At the DFT-PBEsol level, PtGeSb (P21/c, monoclinic) shows a shortest distance between two atoms of 2.480 Å. According to HSE06@PBE, a (010) film of KCNS (about 13 Å thick, with Se for the outermost S) has a calculated smallest direct gap of 5.144 eV. At the PET-OMat-S (machine-learned potential) level, a neutral Ca interstitial in CaZnAsH (R-3m) (56-atom cell, from the pure elements) shows a formation energy of 1.20 eV. According to PBEsol+SOC, the (100) surface of CeTeCl (P4/nmm) (4.4 Å film) has a work function of 4.37 eV. At the DFT (LDA) level, Se(Te)[0] in a sheet of Hf3S2SeTe3 (36-atom simulation cell) shows a calculated gap between filled and empty levels of 0.060 eV. At the hybrid DFT (HSE06) level, V(Se)[0] (next to 3 Cd and 1 Hg) in Cd5HgS3Se3 (P3m1, trigonal) (48-atom simulation cell) shows a mean outward shift of the defect site's first shell of neighbours of -0.251 Å and a largest shift of a host atom of 1.675 Å. At the r2SCAN+D3(BJ)-ATM level, Zr2Pt2GaBi (I-42d) shows a hole mass (harmonic mean over directions) of 0.456 m_e. At the HISS+SOC level, the (11-20) surface of BaAgZn2 (R-3m) (4.5 Å film) shows a work function of 2.91 eV. At the r2SCAN+rVV10 level, a HfVO4(100) slab (C2/m, monoclinic) (slab thickness = 18.1 Å) (remark: doubtful: it includes the strain energy of another functional's geometry) shows a surface energy of 1.25 J/m2. At the DFT-PBEsol level, V(Sn)[0] in SnGe11 (R3, rhombohedral) (48-atom host supercell, Sn-rich regime) shows a formation energy of 2.15 eV. At the hybrid DFT (HSE06) level, a Ba2CrO3F(100) slab (P4/nmm, tetragonal) (slab thickness = 9.8 Å) shows a calculated band gap of 2.25 eV. At the DFT-PBEsol level, La2TiMn3B4 (C222, orthorhombic) (remark: doubtful: the cell and its end members may not have kept one structure) shows an energy of mixing from LaMn2B2 and LaTi2B2 in the I4/mmm structure of -8.724 meV/atom. At the TASK level, the (10-10) surface of Mg3N2 (P63/mmc) (9.0 Å film) shows an ionization energy of 2.77 eV. According to v2-sregTM, Pd3Te4 (C2/m) has a density of states within about 0.4 eV of the Fermi level of 0.526 states/eV per atom. According to PBEsol+SOC, rock-salt UBi has a density of states within about 0.4 eV of the Fermi level of 2.801 states/eV per atom, a largest spin moment on one atom of 2.080 μB and a largest orbital moment on one atom, in size of 3.435 μB. Experiment gives UBi (Fm-3m) an ordered moment of 3 μB (for U, neutron diffraction). At the HISS level, ordered Sn0.5Ge0.5Se0.5Te0.5 (P3m1, trigonal) shows a calculated widest gap near the Fermi level of 0.623 eV and a calculated gap between filled and empty levels of 0.623 eV. According to hybrid DFT (HSE06), a (110)-oriented slab of CoPt2Cu (thickness ≈ 8 Å, Ir substituted for the outermost Co) has a work function of 5.20 eV. According to rev-vdW-DF2, a Ca4Pd2N(100) slab (I4/mmm, tetragonal) (slab thickness = 7.0 Å) has a calculated band gap of 0.00 eV. At the DFT (r2SCAN) level, an Ag5Al(010) slab (Cmmm, orthorhombic) (slab thickness = 12.1 Å) (remark: doubtful) shows a density of states within about 0.2 eV of the Fermi level of 0.277 states/eV per atom. At the hybrid DFT (HSE06) level, an ilmenite-type ZnGeO3(10-11) slab (slab thickness = 4.1 Å) shows an ionization energy of 7.40 eV. At the DFT (r2SCAN) level, SrPb2Te2Se (C2/m, monoclinic) shows a mean electron effective mass of 0.21 m_e. At the DFT-PBEsol level, the (010) surface of LaY4P5 (Immm) (11.4 Å film) shows a surface energy of 0.78 J/m2. According to DFT (r2SCAN), a Sc2SbS(11-20) slab (R3m, rhombohedral) (slab thickness = 5.6 Å) has a work function of 3.85 eV. At the PET-OMat-S (machine-learned potential) level, ordered Ta0.5Nb0.5Ge2 (C2/m, monoclinic) shows a lowest optical phonon at the zone centre (negative if imaginary) of 116.6 cm⁻¹. At the DFT-PBEsol level, Co(Pt) in Pt2B (P63/mmc, hexagonal) (on 1 of 16 sublattice sites) (remark: doubtful) shows a net spin moment of the cell of 1.167 μB. According to HSE03, V(P)[0] in ordered GaP0.25As0.75 (Amm2, orthorhombic) (32-atom simulation cell) has a calculated widest gap near the Fermi level of 0.450 eV and a calculated gap between filled and empty levels of 0.000 eV. Experiment gives GaP0.25As0.75 (alloy, F-43m) a band gap of 1.72 eV (film, photoluminescence). At the hybrid DFT (HSE06) level, vanadium at the Mn position in Y2ZnMnO6 (C2/m, monoclinic) (on 1 of 4 sublattice sites) shows a substitution energy of -2.55 eV. At the hybrid DFT (HSE06) level, Zn(In) in ordered PdIn0.75Al0.25 (R3, rhombohedral) (on 1 of 12 sublattice sites) (remark: doubtful) shows a substitution energy of 0.39 eV. According to DFT (r2SCAN), TiIrP (Pnma, orthorhombic) has a density of states within about 0.4 eV of the Fermi level of 0.339 states/eV per atom. According to DFT-PBEsol, LaAg3Sb2 (P-3m1) has a formation energy of -0.43 eV/atom. At the DFT-PBEsol level, Ni(Cu) in Fe3Rh4Cu (P4/mmm, tetragonal) (on 1 of 4 sublattice sites) shows a density of states within about 0.4 eV of the Fermi level of 1.053 states/eV per atom, a spin polarisation near the Fermi level of -1.86 % and a largest spin moment on one atom of 3.193 μB. According to DFT-PBEsol, an ordered Ta0.5Nb0.5NiAl2(010) slab (Cm, monoclinic) (slab thickness = 9.4 Å) has a calculated band gap of 0.00 eV.